Calculated properties

LDA run on paraelectric SbSI, silicon incorporated on the antimony sublattice (Si_Sb), 1/8 substitution finished: M_tot per cell = 1 μ_B, largest on-site spin moment = 0.491 μ_B
optB86b-vdW run on rhombohedral MoS₂, nanosheet, 2-layer (remark: doubtful) finished: IP = 5.58 eV [expt.: MoS2 (2H monolayer, P63/mmc): ionisation energy 6.02 eV (monolayer, UPS)]
PBEsol run on InGa₂AlO₆ (space group Cm) finished: energy of mixing ΔE_mix (reference states: Ga₃AlO₆ and In₃AlO₆, both in space group Cm) = -9.462 meV atom⁻¹
PBE run on RbGeCl₃ (space group P2₁/m), (100) facet, t_film = 21.9 Å finished: electron affinity (EA) = 2.05 eV